Computed values

HSE run on delta-TaN, at 7.5 gigapascals finished: volume = 10.3 A^3/atom; vs lab value: TaN (P6/mmm) at ambient pressure: volume 11.31 Å³/atom (diffraction)
GGA-PBEsol run on Mg6NAsBi2 in Fm-3m finished: volume = 20.5 A^3/atom
r²SCAN run on ScAlPAs in Cm finished: volume = 20.9 A^3/atom
HISS run on Nb2Rh in Fmmm finished: volume = 16.3 A^3/atom
BEEF-vdW run on stannite Ag2ZnGeS4 finished: volume = 22.6 A^3/atom
GGA-PBEsol run on Fe6Ga2Al in C2/m finished: volume = 12.0 A^3/atom
GGA-PBEsol run on LaYAl2 in Fm-3m finished: volume = 24.5 A^3/atom
DFT-LDA run on CoPt7 in Fm-3m, ε_biax = +2% in the (001) plane finished: volume = 14.5 A^3/atom
GGA-PBEsol run on In6Al3GaP10 in Pm finished: volume = 23.3 A^3/atom
GGA-PBEsol run on MgHg3Se4 in C2/m finished: volume = 23.3 A^3/atom
PET-MAD-S 1.6 (machine-learned potential) run on TiNi3 in Pmmn, at 10 gigapascals finished: volume = 11.0 A^3/atom; vs lab value: TiNi3 (P63/mmc) at ambient pressure: volume 11.67 Å³/atom (diffraction)
r²SCAN run on Li2PbNb2O7 in I4/mmm finished: volume = 11.8 A^3/atom
PET-OMat-S (machine-learned potential) run on Cu2MnHfS4 in I-42m, ε_biax = -1% in the (010) plane finished: volume = 20.1 A^3/atom
GGA-PBEsol run on Mn7Si in Fm-3m (remark: doubtful) finished: volume = 10.9 A^3/atom
r2SCAN+D3(BJ) run on SO2 in Fm-3m finished: volume = 9.6 A^3/atom; vs lab value: SO2 (Aea2): volume 18.45 Å³/atom (143 K, diffraction)
PET-MAD-S 1.6 (machine-learned potential) run on FeMn3Ni3 in R3m, under uniaxial strain of +1.6% in the [0001] direction finished: volume = 10.4 A^3/atom
vdW-DF-cx run on MoP2 in C2/m finished: volume = 14.6 A^3/atom
r2SCAN+D3(BJ) run on C31H19N3 in Cc, ε_biax = -1% in the (001) plane finished: volume = 9.9 A^3/atom; vs lab value: unstrained C31H19N3 (Cc): volume 10.31 Å³/atom (102 K, diffraction)
HSE run on Pb2YNbO6 in C2/m finished: volume = 14.3 A^3/atom
GGA-PBEsol run on MnIrCoSn in F-43m, under uniaxial strain of +1% in the [110] direction finished: volume = 14.3 A^3/atom
HSE run on Ni2Cu2Al3 in I4mm, -2.4% biaxial strain in the (001) plane finished: volume = 12.0 A^3/atom
GGA-PBEsol run on PdCu4 in P4_2/m, ε_biax = -1.2% in the (001) plane finished: volume = 12.0 A^3/atom; vs lab value: unstrained PdCu4 (P42/m): volume 12.44 Å³/atom (diffraction)
PET-OMAD-S (machine-learned potential) run on β-brass (CuZn) in Pm-3m, -0.75% biaxial strain in the (111) plane finished: volume = 12.2 A^3/atom; vs lab value: unstrained CuZn (Pm-3m): volume 12.77 Å³/atom (diffraction)
MACE-MPA-0 (machine-learned potential) run on Ba2TlNbO6 in R-3, -0.8% uniaxial strain along [0001] finished: volume = 15.6 A^3/atom